{"formula": "orthorhombic BaSrCa6Se8", "sg": "Imm2, orthorhombic", "xc": "r2SCAN", "hole mass (harmonic mean over directions) [m_e]": 0.469, "energy of mixing from BaCa3Se4 and SrCa3Se4 in the Imma structure [meV/atom]": 4.159}
{"formula": "monoclinic Zr2TiGeO8", "sg": "P2, monoclinic", "case": "Ge-site Pd, 1 in every 4 substituted", "xc": "PBEsol", "substitution energy [eV]": 4.6}
{"formula": "orthorhombic CsHg2GaSe4", "sg": "I222, orthorhombic", "xc": "r2SCAN", "mean electron mass [m_e]": 0.27}
{"formula": "NiSi2", "sg": "Fm-3m", "case": "Mg substituting for Ni, 1 in 16", "xc": "r2SCAN", "substitution energy [eV]": 4.2}
{"formula": "monoclinic CuBi3O6 (110) surface", "sg": "P2/m, monoclinic", "case": "t_film = 12.6 Å", "xc": "HSEsol", "ionization energy [eV]": 6.0}
{"formula": "monoclinic Li3HTeO4", "sg": "P21/m, monoclinic", "case": "neutral O vacancy (next to 1 H), supercell size: 36 atoms", "xc": "r²SCAN+D3(BJ)", "mean outward shift of the defect site's first shell of neighbours [Å]": -1.031, "largest shift of a host atom [Å]": 1.031}
{"formula": "tetragonal RhSn2", "sg": "I4/mcm, tetragonal", "case": "Rh-site Sc, 1 in every 8 substituted", "xc": "PBEsol", "density of states within about 0.4 eV of the Fermi level [states/eV per atom]": 0.452}
{"formula": "trigonal Ta2MoCo9", "sg": "P-3m1, trigonal", "case": "neutral Co vacancy (next to 8 Co, 1 Mo and 3 Ta), 36-atom simulation cell, with respect to the elemental phases", "xc": "PBEsol", "defect formation energy [eV]": 2.2}
{"formula": "tetragonal SrIrSi (100) surface", "sg": "P4/nmm, tetragonal", "case": "t_film = 10.2 Å", "xc": "HSEsol", "work function [eV]": 3.2}
{"formula": "orthorhombic TiPt5 (100) surface", "sg": "Cmmm, orthorhombic", "case": "t_film = 7.7 Å", "xc": "TM", "calculated band gap [eV]": 0.0}
{"formula": "orthorhombic LaCN2F (100) surface", "sg": "Cmcm, orthorhombic", "case": "t_film = 7.7 Å", "xc": "HSE06", "electron affinity [eV]": 1.4}
{"formula": "β-SeO2", "sg": "Pmc21", "case": "Fe substituting for Se (site 1 of 2), 12.5% Fe", "xc": "DD-r²SCANH", "calculated gap between filled and empty levels [eV]": 1.240, "net spin moment of the cell [μB]": 4, "largest spin moment on one atom [μB]": 3.908}
{"formula": "Mg2Ir5B2As", "sg": "P4/mbm", "case": "Ga substituting for B, 1 in 12", "xc": "PBEsol", "density of states within about 0.4 eV of the Fermi level [states/eV per atom]": 0.304}
{"formula": "monoclinic ZrAl8B18", "sg": "C2/m, monoclinic", "case": "near pair", "xc": "HSE12+SOC", "remark": "doubtful: it includes the strain energy of another functional's geometry", "interaction energy of the pair (negative for attraction) [eV]": -0.157}
{"formula": "cubic Laves phase LaIr2", "xc": "PBEsol", "density of states within about 0.4 eV of the Fermi level [states/eV per atom]": 0.718}
{"formula": "orthorhombic Lu2ZrTiO7", "sg": "Imma, orthorhombic", "xc": "LDA", "remark": "doubtful: it includes the strain energy of another functional's geometry", "energy of mixing from Lu2Ti2O7 and Lu2Zr2O7 in the Fd-3m structure [meV/atom]": 2.218}
{"formula": "monoclinic W4MoGe5Si5", "sg": "Cm, monoclinic", "case": "neutral antisite W on the Si sublattice (site 4 of 5), 30-atom simulation cell, with respect to the elemental phases", "xc": "PBEsol", "defect formation energy [eV]": 3.4}
{"formula": "monoclinic Ta2WGe3Si3", "sg": "C2, monoclinic", "xc": "r²SCAN+D3(BJ)", "energy of formation [eV/atom]": -0.2}
{"formula": "rhombohedral LiSc2TaO6", "sg": "R3, rhombohedral", "xc": "HSE06", "calculated widest gap near the Fermi level [eV]": 6.005, "calculated gap between filled and empty levels [eV]": 6.005}
{"formula": "orthorhombic Na3BrI2 (100) surface", "sg": "Immm, orthorhombic", "case": "t_film = 11.0 Å", "xc": "r2SCAN", "electron affinity [eV]": 1.9}
{"formula": "trigonal Cs2PtF6 (caesium hexafluoroplatinate(IV))", "sg": "P-3m1, trigonal", "case": "(10-10) surface, t_film = 10.7 Å", "xc": "PBEsol", "ionization energy [eV]": 5.3}
{"formula": "chalcopyrite ZnGeSb2", "sg": "I-42d", "xc": "r2SCAN", "lattice constant a [Å]": 6.120, "lattice constant c [Å]": 12.16}
{"formula": "tetragonal CrFe5Al4", "sg": "P4/mmm, tetragonal", "xc": "PET-OMat-S (machine-learned potential)", "shear modulus (Hill average) [GPa]": 96.17, "Young's modulus (Hill average) [GPa]": 244.6, "elastic constant C11 [GPa]": 258.5, "elastic constant C12 [GPa]": 144.3, "elastic constant C13 [GPa]": 137.3, "elastic constant C33 [GPa]": 253.6}
{"formula": "rhombohedral Pd2Te3 (10-11) surface", "sg": "R-3c, rhombohedral", "case": "t_film = 8.6 Å", "xc": "HSE06", "remark": "doubtful: it includes the strain energy of another functional's geometry", "surface energy [J/m2]": 0.5}
{"formula": "TiSi2C3", "sg": "P3m1", "case": "neutral Si-on-C antisite (next to 4 Si), 54-atom cell, from the pure elements", "xc": "LDA", "remark": "doubtful: it includes the strain energy of another functional's geometry", "defect formation energy [eV]": 2.0}
{"formula": "orthorhombic MgCuVO4", "sg": "Cmcm, orthorhombic", "case": "O-site Cl (4-fold site), 1 in every 16 substituted", "xc": "HSE06", "calculated widest gap near the Fermi level [eV]": 2.565, "calculated gap between filled and empty levels [eV]": 2.565, "net spin moment of the cell [μB]": 1, "largest spin moment on one atom [μB]": 0.758}
{"formula": "orthorhombic LiMgInO3", "sg": "Imm2, orthorhombic", "xc": "HSE06", "energy of formation [eV/atom]": -2.1}
{"formula": "Li2UBr6", "sg": "C2/m", "case": "(110) surface, 11.3 Å film", "xc": "r2SCAN", "electron affinity [eV]": 5.4}
{"formula": "tetragonal Mg3TiRh4", "sg": "P4/mmm, tetragonal", "case": "Rh-site Pd, 1 in every 16 substituted", "xc": "r²SCAN+D3(BJ)", "density of states within about 0.4 eV of the Fermi level [states/eV per atom]": 0.346}
{"formula": "rhombohedral In4GaAsSb4 (11-20) surface", "sg": "R3m, rhombohedral", "case": "t_film = 9.0 Å", "xc": "HSE06", "ionization energy [eV]": 5.0}
{"formula": "γ-nickel(II) orthosilicate", "xc": "RS-DDH", "calculated widest gap near the Fermi level [eV]": 4.275, "calculated gap between filled and empty levels [eV]": 4.275, "largest spin moment on one atom [μB]": 1.720, "measured": "Ni2SiO4 (Pnma): ordered moment 2.08 μB (for Ni, the larger of two sites' moments, at 2 K, by neutron diffraction, on a powder)"}
{"formula": "V5Mo", "sg": "Cmmm", "xc": "HISS", "remark": "doubtful: it relaxed to a cell whose proportions differ from the given one's by over 8%", "density of states within about 0.4 eV of the Fermi level [states/eV per atom]": 0.724}